Computed values

Within MACE-MPA-0 (machine-learned potential), a neutral Pd vacancy (site 2 of 2) in ZrPd3 [I4/mmm] (32-atom cell, Zr-rich) is found to have a ΔEf of 0.94 eV.

A substitutional tellurium impurity at the sulfur site (next to 2 Sn and 1 Zr) in monoclinic ZrTiSn2S8 [No. 10] (1 in 16) was studied in SOGGA11, where its N(E) within ~0.4 eV of EF equals 0.186 states/eV per atom.

Hf4TaSSe9 [P1] was studied in r2SCAN+D3(BJ), where its unit cell dimension a equals 3.677 angstrom, its length of lattice vector b equals 7.209 angstrom and its unit cell dimension c equals 14.15 angstrom.

Within HSE06, neutral rhodium on the gallium site in hexagonal RhZn2Ga [No. 194] (32-atom cell) is found to have a N(E) within ~0.4 eV of EF of 0.291 states/eV per atom.

Within mTASK, Tl substituting for Al (15-fold site) in Fe3Al2Si3 [P-1] (1 in 8) is found to have a calculated widest gap in the density of states around EF of 0.458 eV and a calculated electronic gap between occupied and empty levels of 0.458 eV. In experiments on undoped Fe3Al2Si3 (P-1), the band gap is 0.18 eV (polycrystal, Arrhenius plot of resistivity).

Within HSE06, a (001)-oriented orthorhombic CaSn2Bi2 surface [No. 63] (9.2 Å film) is found to have a N(E) within ~0.2 eV of EF of 0.374 states/eV per atom.

Within rigid-ion Morse (force field), Mg4SiGeO8 [P3m1] is found to have a polycrystalline shear modulus in the Voigt-Reuss-Hill approximation of 49.31 GPa, a Young's modulus (Voigt–Reuss–Hill average) of 128.6 GPa, a highest Gamma-point phonon wavenumber of the calculated cell of 886.7 cm^-1, a formation energy referenced to the P-3m1 phases of Mg2SiO4 and Mg2GeO4 of 1.115 meV per atom, a νH of 0.304 and a longitudinal wave velocity of the polycrystalline aggregate of 7.094 km s⁻¹.

Within PBEsol, a sheet of UO2Cl is found to have a unit cell dimension a of 3.922 angstrom, a length of lattice vector b of 4.111 angstrom, an average distance from each atom to its closest neighbor of 2.260 angstrom, a distance between the outermost atomic planes of 7.116 angstrom and a Cl–neighbour distance averaged over the 3 closest atoms of 2.804 angstrom.

Within r²SCAN, neutral silicon on the cobalt site in rhombohedral CoPdSi4 [No. 166] (24-atom cell) is found to have a mean outward relaxation of the nearest neighbours around the defect of 0.119 angstrom and a max. displacement of host atoms of 0.124 angstrom.

Mo3W5N8 [C2/m] was studied in vdW-DF-cx (remark: doubtful: it includes the strain energy of another functional's geometry), where its formation energy referenced to the P63/mmc phases of MoN and WN equals 0.558 meV per atom.

A neutral vacant nickel site in cubic NiAl12 [No. 204] (52-atom cell) was studied in r²SCAN, where its mean outward relaxation of the nearest neighbours around the defect equals -0.015 angstrom and its max. displacement of host atoms equals 0.015 angstrom.

orthorhombic SiSO [No. 24] was studied in WC, where its calculated bandgap equals 3.03 eV.

Within PBEsol, a neutral Te-on-Zn antisite (next to 1 S, 1 Se and 2 Te) in Zn8SSeTe6 [Pmm2] (32-atom cell, from the pure elements) is found to have a ΔEf of 2.70 eV.

triclinic OsHBr4Cl2 [No. 2] was studied in r2SCAN+D3(BJ), where its total magnetic moment per atom equals 0.38 μ_B/atom.

a (100)-oriented orthorhombic RbCuO2 surface [No. 63] (4.9 Å film) was studied in HISS, where its calculated bandgap equals 3.86 eV.

monoclinic Li5ZnCu [No. 5] was studied in optPBE-vdW, where its N(E) within ~0.4 eV of EF equals 0.375 states/eV per atom.

a (11-20)-oriented rhombohedral RuTlF6 surface [No. 166] (11.6 Å film) was studied in HSE06, where its total magnetic moment per atom equals 0.38 μ_B/atom.

Pt2PdSe6 [P-31m] was studied in PBEsol (remark: doubtful: it includes the strain energy of another functional's geometry), where its E_f equals -0.38 eV atom⁻¹.

Within r²SCAN, neutral cobalt on the nickel site in tetragonal TaCo2Ni [No. 123] (32-atom cell) is found to have a mean outward relaxation of the nearest neighbours around the defect of -0.004 angstrom and a max. displacement of host atoms of 0.027 angstrom.

Within PBEsol, a neutral vacant selenium site in rhombohedral PdSe [No. 160] (30-atom cell) is found to have a N(E) within ~0.4 eV of EF of 0.481 states/eV per atom.

A substitutional gallium impurity at the aluminum site (12-fold site) in tetragonal CaRhAl5 [No. 123] (1 in 20) was studied in HSEsol (remark: doubtful), where its N(E) within ~0.4 eV of EF equals 0.292 states/eV per atom.

S substituting for O (next to 2 Ir) in Ca2Ir2O7 [I41/amd] (1 in 28) was studied in HSE06, where its N(E) within ~0.4 eV of EF equals 0.292 states/eV per atom.

Within r²SCAN, the (0001) surface of Ta3S4 [P63/m] (6.6 Å film) is found to have an average distance from each atom to its closest neighbor of 2.385 angstrom, a film thickness (nucleus to nucleus) of 5.468 angstrom and a minimum interatomic distance of 2.279 angstrom.

Within r²SCAN, a substitutional tin impurity at the germanium site in tetragonal Ti3Ge [No. 139] (1 in 9) is found to have a N(E) within ~0.4 eV of EF of 1.017 states/eV per atom.